First-principles data

formula	symmetry	system	experimental value	theory	remark	result
demicheleite-(I) (BiSI)	-	-	volume = 29.62 Å³/atom (diffraction)	rev-vdW-DF2	-	cell volume per atom 31 Å^3/atom
PtGeS	Pca21	-	-	DFT-r2SCAN	-	optical dielectric constant 15.82; min. optical phonon freq. (Γ point) 110 cm-1; ω_max(Γ) with LO–TO splitting 364 cm-1
Li2MgSiS4	I-42m	-	-	time-dependent r2SCAN	-	main peak position of the TDDFT energy-loss function 18.1 eV
BaHPO3	R3m	-	-	DD-r2SCANH with spin-orbit coupling	-	calculated band gap 8.0 eV
Nb2BaO6	P-3c1	-	Nb2BaO6 (P21/c): volume = 13.86 Å³/atom (diffraction)	DFT-r2SCAN	-	cell volume per atom 16 Å^3/atom
Mg2BaP2	P-3m1	-	-	r2SCAN+rVV10	without LO-TO splitting	top zone-centre optical mode 313 cm-1
RbNaI2O6	R3	-	-	DFT-r2SCAN	-	total magnetic moment per atom 0.0 Bohr magnetons per atom
ThCdSe3	Cmcm	-	-	DFT-HSE06	-	calculated min. direct gap 1.71 eV
Hf2Nb5Ag	P4/mmm	-	-	DFT-r2SCAN	-	total magnetic moment per atom 0.0 Bohr magnetons per atom
Te3Cl2	C2221	-	Te3Cl2 (P21/c): optical gap = 1.52 eV (single crystal, 300 K, allowed transition, optical absorption)	DFT-HSE06	-	calculated min. direct gap 1.01 eV
Pt7Sb	Fm-3m	-	-	DFT-r2SCAN	-	total magnetic moment per atom 0.0 Bohr magnetons per atom
Zr2Nb3Se	P4/nmm	-	-	DFT-r2SCAN	-	cell volume per atom 20 Å^3/atom
thiospinel CuIr2S4	Fd-3m	-	-	r2SCAN, from the optical spectrum	-	intraband plasma frequency 2.26 eV
BaPdHfS3	Cmcm	-	-	DFT-r2SCAN	-	ΔH_f -1.7 eV/atom
TaRu3B	Pm-3m	-	-	linear response in PBEsol	-	electron-phonon mass enhancement parameter λ 0.20
Rb2K2BeAs2	R-3m	-	-	DFT-HSE06	-	calculated min. direct gap 1.45 eV
YCoSn2	Cmcm	-	-	DFT-r2SCAN	-	ΔH_f -0.4 eV/atom
Ag2SrGeS4	I222	-	Ag2SrGeS4 (tetragonal, I-42m): density = 4.688 g/cm³ (calculated from X-ray cell)	r2SCAN+rVV10	-	density 4.73 g cm⁻³; formation energy with respect to competing phases -24 meV per atom; atomisation energy per atom 3.97 eV/atom
MgLuLiN2	P3m1	-	-	DFT-r2SCAN	-	ε_elec from r2SCAN 6.17
AlLi2Sb	F-43m	wavelength: 250, thickness: 10	-	DFT-PBEsol	-	smallest principal plasma frequency ħω_p 4.86 eV; R at 250 nm 70 %; LSPR quality factor −ε′/ε″ (λ = 250 nm) 1.66; L* 88; red–green coordinate a* 1; CIE b* 13
TlIrCl6	R-3	-	-	rev-vdW-DF2	-	ΔH_f -0.7 eV/atom
MgLiI3	R3	-	-	r2SCAN+rVV10	-	cell volume per atom 31 Å^3/atom
cristobalite-like GeSe2	I-42d	-	GeSe2 (amorphous): optical gap = 2.24 eV (298 K, approximate)	DFT-HSE06	-	calculated band gap 2.4 eV
HgNaP	P63/mmc	-	-	DFT-r2SCAN	-	ΔH_f -0.3 eV/atom